Computed values

According to rev-vdW-DF2, monoclinic Ge8SSe7 (space group Pm) has a CBM effective mass of 0.25 mₑ. According to MACE-MPA-0 (machine-learned potential), cubic PdCu3 (space group Pm-3m) (on the lattice of PdAu3) (remark: without LO-TO splitting) has a maximum zone-center phonon frequency (no LO-TO splitting) of 72 cm-1. According to GGA-PBEsol, hexagonal HfTiN2 (space group P-6m2) (-1% biaxial strain in the (11-20) plane) has a (11-20) out-of-plane strain of 0.552 %. At the LDA level, WC-type zirconium monotelluride shows an average volume per atom of 22.7 A^3/atom. When it is measured, the volume is 23.68 Å³/atom (diffraction). According to GGA-PBEsol, tetragonal KCdSb (space group P4/nmm) (+2% biaxial strain in the (001) plane) has a (001) out-of-plane strain of -1.555 %. At the PBE+D3(BJ) level, trigonal HfZrVSe6 (space group P3m1) shows a unit-cell edge length a of 3.621 Å, a lattice parameter c of 17.76 Å, a D_calc of 6.540 g/cm3 and a mean NN distance of 2.617 Å. At the GGA-PBE level, Hf2Ti3SiCN3 (space group Imm2) (at 1.5 GPa) shows an average volume per atom of 12.8 A^3/atom. At the r²SCAN+rVV10 level, monoclinic Ta2Nb3TiC6 (space group Pm) (-3.6% uniaxial strain along [010]) shows a density of states N(E) averaged over approximately EF ± 0.4 eV of 0.322 states/eV per atom.